{"formula": "AlPS2Te2", "sg": "C2", "xc": "PBE+D3(BJ)", "cell volume per atom [Å³/atom]": 28.5}
{"formula": "zinc-blende ZnO", "case": "uniaxial [111] strain of -0.8%", "xc": "PBE+D3(BJ)", "cell volume per atom [Å³/atom]": 12.1, "lab value": "unstrained ZnO (P63mc): volume 11.90 Å³/atom (293 K, diffraction)"}
{"formula": "hexagonal BiTeI", "sg": "P6₃mc, #186", "xc": "r2SCAN+D3(BJ)", "cell volume per atom [Å³/atom]": 38.7}
{"formula": "trigonal Mg₂CdZnO₄", "sg": "P3m1, #156", "case": "+2% biaxial strain parallel to (11-20)", "xc": "PET-OMat-S (machine-learned potential)", "cell volume per atom [Å³/atom]": 13.7}